Simulation summary

In the lab, unstrained AgCl (Fm-3m) shows a highest zone-centre phonon of 105 cm⁻¹ (290 K, far-infrared reflection). r2SCAN+D4 gives chlorargyrite (silver chloride) (+3% uniaxial strain along [001]) (remark: without LO-TO splitting) a highest phonon wavenumber at q = 0 (without LO–TO splitting) of 135 cm^-1. PBE gives W₂CdMgO₈ [P2] (+3.6% uniaxial strain along [001], other dimensions held) a calculated energy band gap of 2.99 eV. PET-MAD-S 1.6 (machine-learned potential) gives ZrTaNbN3 [C2/m] an arithmetic mean of the Voigt and Reuss shear moduli of 90.46 GPa, a VRH Young's modulus of 240.9 GPa and a highest Γ-point phonon frequency of the simulation cell of 563.2 cm^-1. PBE predicts that PbZrBa₂O₆ [P4/mmm] (remark: doubtful) has a hole effective mass (harmonic mean over directions) of 1.571 m_0.